With PBEsol+D3(BJ), we obtain for zincblende CdTe (F-43m, no. 216) (+1.5% [001] uniaxial strain) a directional harmonic mean hole mass ⟨1/m_h*⟩⁻¹ of 0.137 mₑ. Experimentally, unstrained CdTe (F-43m) has a hole mass of 0.72 mₑ (of the heavy hole).

Calculations on 9R Li (+2.25% shear, axes [11-20] and [0001]) with PET-OMat-S (machine-learned potential) yield an energy relative to the unstrained structure of 0.149 meV atom⁻¹ and a shearing stress (τ) of 0.094 GPa.

Calculations on Ga (Cmce, no. 64) (+1% [100] uniaxial strain) with DFT-PBEsol (remark: doubtful: the k-mesh, or the interpolation on it, may be too coarse) yield an a-axis length of 4.573 angstrom, a unit-cell edge length b of 7.566 angstrom and a cell parameter along the c axis of 4.434 angstrom. In the lab, Ga (Cmce) shows a = 4.521, b = 7.662, c = 4.527 Å (293 K, on the paper's own axes).

With SCAN, we obtain for Mg2BaSb2 (P-3m1, no. 164) (remark: doubtful: it includes the strain energy of another functional's geometry) a formation energy per atom of -0.87 eV per atom.

With DFT-PBEsol, we obtain for Al4NiCo3 (Im-3m, no. 229) a formation energy per atom of -0.63 eV per atom.

Calculations on NaNO2 (Imm2) (+1% biaxial strain in the (010) plane, other dimensions held) with DFT-PBEsol yield an energy relative to the unstrained structure of 0.071 meV atom⁻¹ and an average in-plane stress (σ_xx + σ_yy)/2 (tensile > 0) of 0.563 GPa.

Calculations on AlV2C MAX phase with PET-OMAD-S (machine-learned potential) yield an atomic volume of 11.7 Å3/atom.

With B3LYP, we obtain for Cu4I3Cl (P-43m, no. 215) a calculated VBM–CBM gap of 2.82 eV.

Calculations on Pb3SrTe4 (Pm-3m, no. 221) with PET-OMAD-S (machine-learned potential) yield an aggregate shear-wave velocity V_S of 1.593 km/s and an elastic-constant Debye temperature T_D of 162.6 K.

Calculations on Al4As3Sb (I-42m, no. 121) with DFT-PBEsol (remark: doubtful) yield a static dielectric constant ε_0 of 12.2.

With SevenNet-0 (machine-learned potential), we obtain for 1T-PdTe2 ((0001) biaxial strain, ε_∥ = +1.6%, ε_⊥ = 0) (remark: without LO-TO splitting) a highest optical phonon frequency at Γ of 119 1/cm.

Calculations on Zr4CN3 (Pm-3m, no. 221) with DFT-PBEsol yield a polycrystalline Poisson's ratio ν (Hill average) of 0.226, a polycrystalline P-wave velocity of 8.279 km/s, an aggregate shear-wave velocity V_S of 4.925 km/s and an elastic-constant Debye temperature T_D of 708.7 K.

With DFT-r2SCAN, we obtain for Ti2CSn MAX phase (+2% [0001] uniaxial strain) an electronic density of states near the Fermi level (within about 0.2 eV) of 0.460 states/eV per atom, an energy relative to the unstrained structure of 4.477 meV atom⁻¹ and a uniaxial stress σ (positive in tension) of 4.714 GPa.

Calculations on GaScN2 (P3m1, no. 156) (-2% (0001) biaxial strain) with DFT-PBEsol yield a perpendicular strain ε_⊥ along the (0001) normal of 2.287 %.

Calculations on Li2CuSb (F-43m) (+1% uniaxial strain along [111]) with DFT-PBEsol yield an a-axis length of 6.271 angstrom, a density of 5.366 g/cm^3, a nearest-neighbor distance averaged over all atoms of 2.708 angstrom, a shortest bond length from Cu to its first coordination sphere of 2.707 angstrom, a longest Cu–neighbour distance in the first coordination sphere of 2.739 angstrom and an average lateral strain of -0.096 %.

With DFT-PBEsol, we obtain for PdK2Br4 (P4/mmm, no. 123) an elastic stiffness constant C33 of 20.36 GPa, an elastic stiffness constant C44 of 6.10 GPa, a polycrystalline Poisson's ratio ν (Hill average) of 0.260, a polycrystalline P-wave velocity of 2.447 km/s, an aggregate shear-wave velocity V_S of 1.394 km/s and an elastic-constant Debye temperature T_D of 143.6 K.

With DFT-PBEsol, we obtain for gamma AlTi (1/1 SL) an atomic volume of 15.8 Å3/atom.

Calculations on RbO3I (R3m, no. 160) with MACE-MPA-0 (machine-learned potential) yield a B_0 of 18 GPa.

With DFT-PBEsol, we obtain for LiF (Fm-3m) an a-axis length of 4.003 angstrom, a density of 2.686 g/cm^3, a nearest-neighbor distance averaged over all atoms of 2.002 angstrom and an average distance d_avg from F to the 6 nearest atoms of 2.002 angstrom. Measurements on it find a = 4.026 Å and a density of 2.635 g/cm³ (298 K).

With DFT-PBEsol, we obtain for GaBAs2 (P-4m2, no. 115) (-1% (001) biaxial strain) (remark: without LO-TO splitting) a highest optical phonon frequency at Γ of 613 1/cm.

With PET-OMat-S (machine-learned potential), we obtain for CdSb2O6 (P-31m, no. 162) a directionally averaged lattice thermal conductivity κ_L at 300 K of 6.907 W/m-K, an in-plane (⊥ c) lattice thermal conductivity at 300 K of 8.446 W/m-K, a c-axis phonon thermal conductivity κ_ph at T = 300 K of 3.830 W/m-K and a Tr(κ_L)/3 at 300 K with zero isotopic mass variance of 6.981 W/m-K.

Calculations on Cu3Pt2 (P-3m1, no. 164) with DFT-PBEsol yield an atomic volume of 14.8 Å3/atom.

Calculations on antifluorite Li2S with DFT-r2SCAN yield a conduction-band effective mass of 0.39 mₑ.

Calculations on rocksalt BaS with DFT (LDA) yield a B_0 of 51 GPa. When it is measured, the bulk modulus is 55.1 GPa (diamond-anvil powder XRD).